In the lab, Ti2N (I41/amd) shows a volume of 12.58 Å³/atom (diffraction). LDA gives δ′-dititanium nitride a volume of 12.1 Å³ per atom. PBE predicts that Ge2Sn3SiN8 (Pm) (-1.5% biaxial strain in the (100) plane) has a volume of 14.2 Å³ per atom. SevenNet-l3i5 (machine-learned potential) predicts that PdRuSi2 (Pmc2_1, #26) has a volume of 14.4 Å³ per atom. Experimentally, Au (Fm-3m) has a volume of 16.88 Å³/atom (293 K, diffraction). PBE gives face-centered cubic gold a volume of 17.9 Å³ per atom. PBEsol predicts that MgPbAs2 (P3m1, #156) has a volume of 28.9 Å³ per atom. r²SCAN gives Pt2CuAl5 (Pm) a volume of 14.6 Å³ per atom. r²SCAN gives Hg3SeTe2 (Imm2) a volume of 33.5 Å³ per atom. PBEsol predicts that Li2ZnTiH8 (P-1, #2) (+3% uniaxial strain along [001]) has a volume of 8.4 Å³ per atom. PBEsol gives SnSi2CO8 (P-4m2) a volume of 17.4 Å³ per atom. SevenNet-0 (machine-learned potential) gives Pb3SSe2 (C2/m, #12) (+3.6% biaxial strain in the (001) plane) a volume of 29.8 Å³ per atom. In experiments on PbO (P4/nmm), the volume is 19.83 Å³/atom (295 K, diffraction). rev-vdW-DF2 predicts that PbO (Cmce) has a volume of 19.1 Å³ per atom. Experimentally, LaOI (P4/nmm) has a volume of 26.12 Å³/atom (diffraction). LAK predicts that PbFCl-type LaOI (P4/nmm) has a volume of 28.2 Å³ per atom. MACE-MPA-0+D3(BJ) (machine-learned potential) predicts that tetragonal Ruddlesden-Popper Sr3Hf2O7 (I4/mmm, #139) (+1.6% biaxial strain in the (001) plane) has a volume of 15.0 Å³ per atom. PBEsol predicts that In2PAs (P3m1, #156) has a volume of 26.8 Å³ per atom. Measurements on PbTiO3 (P4mm) find a volume of 12.68 Å³/atom (298 K, diffraction). PBE gives cubic lead titanate (Pm-3m, #221) (started as Pm-3m) a volume of 12.5 Å³ per atom. As measured, RuO2 (P42/mnm) at ambient pressure has a volume of 10.46 Å³/atom (diffraction). r²SCAN predicts that rutile ruthenium dioxide (at 4.5 GPa) has a volume of 10.3 Å³ per atom.